Computed values

At the PW91 level, CuNb2 in P4/mmm, no. 123 shows an average volume per atom of 18.2 Å³/atom.
According to PET-MAD-S 1.6 (machine-learned potential), CuSnPF in P4/mmm, no. 123 has an average volume per atom of 17.4 Å³/atom.
According to PET-OMat-S (machine-learned potential), BiIn2Au2 in P3m1, no. 156 has an average volume per atom of 25.8 Å³/atom.
At the PET-OMAD-S (machine-learned potential) level, AlIn5As2Sb4 in P3m1, no. 156 shows an average volume per atom of 31.4 Å³/atom.
According to SevenNet-0 (machine-learned potential), PdCo2HfSi4 in Pm, no. 6 (-1.5% biaxial strain in the (010) plane) has an average volume per atom of 13.8 Å³/atom.
According to DFT (PBE), GeSiO4 in P321, no. 150 has an average volume per atom of 17.3 Å³/atom.
At the BLYP level, NiCoGe2 in Pmn2_1, no. 31 shows an average volume per atom of 14.4 Å³/atom.
According to PET-OMAD-S (machine-learned potential), PtPdGeSi in Pm, no. 6 has an average volume per atom of 15.4 Å³/atom.
According to PET-OMAD-S (machine-learned potential), Tl2Cs2BrCl5 in I4mm, no. 107 (-1.2% uniaxial strain along [100]) has an average volume per atom of 34.4 Å³/atom.
According to DFT (PBEsol), In2BAlN4 in Pm, no. 6 has an average volume per atom of 11.6 Å³/atom.
According to MACE-MPA-0 (machine-learned potential), AlZnCuMn in P4mm, no. 99 (at 12 GPa) has an average volume per atom of 12.2 Å³/atom.
According to GFN1-xTB (tight binding), Si2SnGe in P31m (-3% biaxial strain in the (0001) plane) has an average volume per atom of 23.9 Å³/atom.
According to PBE+D3(BJ), ZnSnO2 in P4mm, no. 99 has an average volume per atom of 16.0 Å³/atom.
At the rev-vdW-DF2 level, PtPb4 in Ccce shows an average volume per atom of 29.5 Å³/atom. When PtPb4 (P4/nbm) is measured, the volume is 26.55 Å³/atom (diffraction).
According to DFT (PBEsol), MoW3Si8 in C2/m, no. 12 has an average volume per atom of 13.4 Å³/atom.
According to MACE-MPA-0 (machine-learned potential), PbTi2Ba3O9 in Cmmm, no. 65 has an average volume per atom of 14.2 Å³/atom.
At the PET-MAD-S 1.6 (machine-learned potential) level, tetragonal MoB shows an average volume per atom of 10.3 Å³/atom. In the lab, it shows a volume of 10.23 Å³/atom (diffraction).
According to DFT (PBE), AlInPAs in P3m1, no. 156 (-2.4% biaxial strain in the (0001) plane) has an average volume per atom of 24.0 Å³/atom.
According to MACE-MPA-0 (machine-learned potential), Nb3ZrHf2N6 in P3m1, no. 156 (+1% biaxial strain in the (0001) plane) has an average volume per atom of 11.5 Å³/atom.
According to DFT (PBE), MoVN2 in P3m1, no. 156 has an average volume per atom of 9.4 Å³/atom.
According to EAM (force field), CuTi in P-6m2, no. 187 (at 3 GPa) (remark: doubtful: it relaxed to a cell whose proportions differ from the given one's by over 8%) has an average volume per atom of 14.6 Å³/atom. When CuTi (P4/mmm) at ambient pressure is measured, the volume is 14.08 Å³/atom (diffraction).
At the DFT (r2SCAN) level, Zr2CaBaO6 in P4/mmm, no. 123 shows an average volume per atom of 14.4 Å³/atom.
At the DFT (PBE) level, CaF2-type Ga2Pt shows an average volume per atom of 18.1 Å³/atom. When it is measured, the volume is 17.21 Å³/atom (diffraction).
At the DFT (PBE) level, Zr2Co2PSb in R3m (at 3 GPa) shows an average volume per atom of 16.9 Å³/atom.
At the PET-MAD-S 1.6 (machine-learned potential) level, Nb3Sr2BaO9 in P4/mmm, no. 123 shows an average volume per atom of 13.4 Å³/atom.
According to DFT (PBE), In2Cu2AgNi in P-6m2, no. 187 has an average volume per atom of 16.3 Å³/atom.
At the DFT (PBEsol) level, Ga4N3Sb in Amm2, no. 38 shows an average volume per atom of 15.6 Å³/atom.
At the DFT (PBE) level, Ti2SrBaO6 in P4/mmm, no. 123 (at 3 GPa) shows an average volume per atom of 12.5 Å³/atom.
According to DFT (PBEsol), AlY2As3 in P-6m2, no. 187 has an average volume per atom of 22.5 Å³/atom.
According to MACE-MPA-0 (machine-learned potential), TiSiN2O in Cc, no. 9 (-1.2% biaxial strain in the (010) plane) has an average volume per atom of 14.3 Å³/atom.
At the PET-OMat-S (machine-learned potential) level, FeCo2NiB4 in Pm (+1% uniaxial strain along [010]) shows an average volume per atom of 7.8 Å³/atom.
According to PET-MAD-S 1.6+D3(BJ) (machine-learned potential), alpha-BeBr2 (-1.5% uniaxial strain along [001]) has an average volume per atom of 26.3 Å³/atom. In the lab, unstrained BeBr2 (Ibam) shows a volume of 26.77 Å³/atom (diffraction).